Calculations on MgCdZn4S6 (magnesium cadmium zinc sulfide) [No. 160] with MACE-MPA-0 (machine-learned potential) yield a wavenumber of the lowest-lying optical phonon at the Brillouin zone centre (negative if imaginary) of 32.05 cm⁻¹.
Calculations on CaFCl [P63/mmc] with r2SCAN yield a wavenumber of the lowest-lying optical phonon at the Brillouin zone centre (negative if imaginary) of 82.88 cm⁻¹, an average high-frequency dielectric constant of 2.793, a n_avg (long-wavelength limit, mean over directions) of 1.671 and an extraordinary minus ordinary refractive index of -0.016. Experimentally, CaFCl (P4/nmm) has a refractive index of 1.668 (at 589 nm, in the basal plane).
Calculations on Hf2Ag [I4/mmm] with PBEsol yield a wavenumber of the lowest-lying optical phonon at the Brillouin zone centre (negative if imaginary) of 109.3 cm⁻¹.
With PET-MAD-S 1.6 (machine-learned potential), we obtain for fluorite-type CoSi2 [Fm-3m] a wavenumber of the lowest-lying optical phonon at the Brillouin zone centre (negative if imaginary) of 302.3 cm⁻¹.
Calculations on LuSc4N5 (lutetium scandium nitride) [No. 87] with PBEsol yield a wavenumber of the lowest-lying optical phonon at the Brillouin zone centre (negative if imaginary) of 191.9 cm⁻¹.
With vdW-DF-cx, we obtain for 2H-ZnSe a wavenumber of the lowest-lying optical phonon at the Brillouin zone centre (negative if imaginary) of 59.33 cm⁻¹.
With PET-OMAD-S (machine-learned potential), we obtain for NaBiV2O7 [C2] a wavenumber of the lowest-lying optical phonon at the Brillouin zone centre (negative if imaginary) of 86.49 cm⁻¹.
Calculations on In5PBiSb3 [R3m] with PET-MAD-S 1.6 (machine-learned potential) yield a wavenumber of the lowest-lying optical phonon at the Brillouin zone centre (negative if imaginary) of 25.51 cm⁻¹.
Calculations on NaSb [P4/mmm] (-1% biaxial strain in the (001) plane) with PBEsol yield a wavenumber of the lowest-lying optical phonon at the Brillouin zone centre (negative if imaginary) of 116.0 cm⁻¹.
With PET-MAD-S 1.6 (machine-learned potential), we obtain for Ba2ZrTiO6 (barium zirconium titanium oxide) [No. 99] (+2% uniaxial strain along [100]) a wavenumber of the lowest-lying optical phonon at the Brillouin zone centre (negative if imaginary) of 90.47 cm⁻¹.
With PW91, we obtain for L12 Pd3Fe a wavenumber of the lowest-lying optical phonon at the Brillouin zone centre (negative if imaginary) of 134.4 cm⁻¹.
Calculations on CaSrHf2O6 [P4/mmm] with SevenNet-0 (machine-learned potential) yield a wavenumber of the lowest-lying optical phonon at the Brillouin zone centre (negative if imaginary) of -182.4 cm⁻¹.
Calculations on ZrC (zirconium carbide) [No. 194] with r2SCAN yield a wavenumber of the lowest-lying optical phonon at the Brillouin zone centre (negative if imaginary) of 206.6 cm⁻¹.
With PBE, we obtain for alpha-Mg3Bi2 [No. 164] a wavenumber of the lowest-lying optical phonon at the Brillouin zone centre (negative if imaginary) of 51.80 cm⁻¹.
Calculations on Sn2ZnTe3 (tin zinc telluride) [No. 164] with PET-MAD-S 1.6 (machine-learned potential) yield a wavenumber of the lowest-lying optical phonon at the Brillouin zone centre (negative if imaginary) of -52.18 cm⁻¹.
With SevenNet-0 (machine-learned potential), we obtain for NaIO2Cl2 [Cmcm] a wavenumber of the lowest-lying optical phonon at the Brillouin zone centre (negative if imaginary) of 45.10 cm⁻¹.